Simulation summary

Th2P2SeS (P21/m), at 3 GPa | SevenNet-l3i5 (machine-learned potential) | mean atomic volume: 21.8 Å³/atom
IrAg3N (Pm-3m) | DFT-PBE | density of states within about 0.2 eV of the Fermi energy: 0.807 states/eV per atom | spin polarization P close to the Fermi level: -46.45 %
orthorhombic MoW$_2$O$_9$ (Cmmm) | MACE-MPA-0 (machine-learned potential) | bulk modulus B: 159 GPa
Zr3MoTi4Si8 (Pmm2) | DFT-PBEsol (remark: doubtful: it includes the strain energy of another functional's geometry) | formation energy: -0.53 eV atom⁻¹
beta-PbO, input symmetry: Pca21, No. 29 | rev-vdW-DF2 | mass per unit volume: 9.433 g/cm3 | mean distance to the closest neighbouring atom: 2.258 Å | unit-cell parameter a: 5.942 Å | lattice constant b: 5.527 Å | cell length c: 4.785 Å | min. NN distance for Pb: 2.258 Å; vs expt.: density = 9.6 g/cm³ (β, orthorhombic (massicot)), a = 5.876, b = 5.476, c = 4.743 Å (diffraction, on the paper's own axes)
trigonal GaIn$_5$PAs$_5$ (P3m1) | MACE-MPA-0 (machine-learned potential) | arithmetic mean of the Voigt and Reuss shear moduli: 22.28 GPa | E$_{VRH}$: 58.76 GPa | elastic tensor component C$_{11}$: 89.80 GPa | elastic tensor component C$_{12}$: 39.23 GPa | elastic tensor component C$_{13}$: 32.04 GPa | elastic tensor component C$_{33}$: 100.3 GPa
Rb2TaNbO6 (P4/mmm) | MACE-MPA-0 (machine-learned potential) | elastic tensor component C$_{44}$: 102.2 GPa | Hill-averaged Poisson ratio: 0.227 | polycrystalline longitudinal sound velocity: 6.969 km s⁻¹ | aggregate shear-wave velocity V$_S$: 4.143 km s⁻¹ | Debye temperature from elastic wave velocities: 571.3 K
YScAl2O6 (I-42m) | DFT-PBE | calculated smallest direct gap: 3.073 eV
Ga2AlPAs2 (P3m1), +0.75% biaxial strain in the (11-20) plane | SCAN | reciprocal of the direction-averaged inverse hole effective mass: 0.165 m_0 | total energy per atom referenced to zero strain: 1.327 meV per atom | mean in-plane stress σ$_∥$ (positive = tensile): 1.292 GPa
Eu3Ru2Ge3 (Cmcm) | PBE+U | maximum spin magnetic moment on a single atom: 6.740 μ_B
cubic MoNiSr$_2$O$_6$, external pressure of 4.5 GPa | DFT-PBEsol | calculated E$_g$: 0.67 eV; vs expt.: MoNiSr2O6 (I4/m): band gap = 2.1 eV (nanostructure, optical absorption)
orthorhombic MoIrO$_4$ (Cmmm), external pressure of 20 GPa | PBEsol+U (remark: not the ground state) | DOS(E$_F$): 0.216 states/eV per atom | spin polarization P close to the Fermi level: 19.35 % | maximum spin magnetic moment on a single atom: 1.490 μ_B
Cs2Pb2Cl3Br3 (Cm) | LDA (VWN) | calculated E$_g$: 1.54 eV; vs expt.: CsPbBr1.5Cl1.5 (alloy, Pnma): band gap = 2.72 eV
AgCuO (Cmme) | DFT (LDA) | calculated E$_g$: 0.30 eV
monoclinic V$_2$Cu$_2$O$_7$ (C2/m) | CHGNet 0.3.0 (machine-learned potential) | mean atomic volume: 14.8 Å³/atom; vs expt.: V2Cu2O7 (Fdd2): volume = 12.67 Å³/atom (diffraction)
tausonite (TiSrO$_3$), external pressure of 4.5 GPa | DFT-PBEsol | mean atomic volume: 11.5 Å³/atom; vs expt.: TiSrO3 (Pm-3m) at ambient pressure: volume = 11.85 Å³/atom (diffraction)
FeNiB2 (Pmn21), +2.4% biaxial strain in the (001) plane | DFT-PBE | unit-cell parameter a: 3.146 Å | lattice constant b: 5.326 Å | cell length c: 3.891 Å | mass per unit volume: 6.936 g/cm3 | mean distance to the closest neighbouring atom: 1.971 Å | minimum first-shell coordination distance d$_{min}$ of Fe: 2.045 Å
orthorhombic Rb$_2$KCs$_3$Cl$_3$Br$_3$ (Cmm2), +3.6% (010) biaxial strain, out-of-plane dimension fixed | PBE+D3 | calculated E$_g$: 3.98 eV
rhombohedral CdGeO$_3$ (R-3c), +2% (0001) biaxial strain, out-of-plane dimension fixed | WC | electron band mass: 0.15 m_0
hexagonal SnPtLu (P-62m), under biaxial strain of +3% in the (0001) plane | DFT-r2SCAN | calculated E$_g$: 0.00 eV
orthorhombic Pb$_2$SbTaO$_6$ (Pmm2) | vdW-DF-cx | electron band mass: 0.45 m_0
Sr2Fe2O5 (Ima2), spins alternating (100) planes | DFT-PBEsol | mean atomic volume: 13.0 Å³/atom; vs expt.: Sr2Fe2O5 (Ima2): volume = 13.57 Å³/atom (diffraction)
hexagonal Bi$_3$Sr$_5$ (P6$_3$/mcm), +2.25% [1-100] uniaxial strain | DFT-PBEsol | mean atomic volume: 37.7 Å³/atom
TeO2 (P43212) | DFT-PBEsol | mean atomic volume: 14.4 Å³/atom; vs expt.: volume = 14.70 Å³/atom (diffraction)
AuAlCl4 (C2/m), at 1 GPa | PBE+D3(BJ) | electron band mass: 0.46 m_0
NbRuCoAl (P4mm) | DFT-PBEsol | density of states within about 0.2 eV of the Fermi energy: 0.715 states/eV per atom | mean magnitude of the group velocity on the Fermi surface: 2.923 10⁵ m/s
weberite-type InNiAg$_2$F$_7$ | PBE+U | mean atomic volume: 14.8 Å³/atom
rhombohedral WSSe (R3m) | PBE0@PBE | calculated E$_g$: 2.04 eV; vs expt.: WSSe (R3m): optical gap = 1.77 eV (film, 1 layer, 295 K, micro-photoluminescence peak)
BaFeSn2O6 (P4/mmm) | DFT-PBE | calculated E$_g$: 0.00 eV
trigonal Cd$_3$S$_2$Se (P3m1), under biaxial strain of -2% in the (0001) plane | PET-MAD-S 1.6+D3(BJ) (machine-learned potential) | lowest q = 0 optical phonon frequency ν$_{opt}$ (minus sign if imaginary): 28.50 1/cm
Se (C2/m), at 1.5 GPa | DFT-r2SCAN | mean atomic volume: 22.3 Å³/atom; vs expt.: Se (P21/c) at ambient pressure: volume = 29.25 Å³/atom (150 K, diffraction)
trigonal Al$_2$InSb$_3$ (P3m1), -0.5% [0001] uniaxial strain | SevenNet-l3i5 (machine-learned potential) (remark: without LO-TO splitting) | highest-frequency Γ mode without LO–TO splitting: 271 1/cm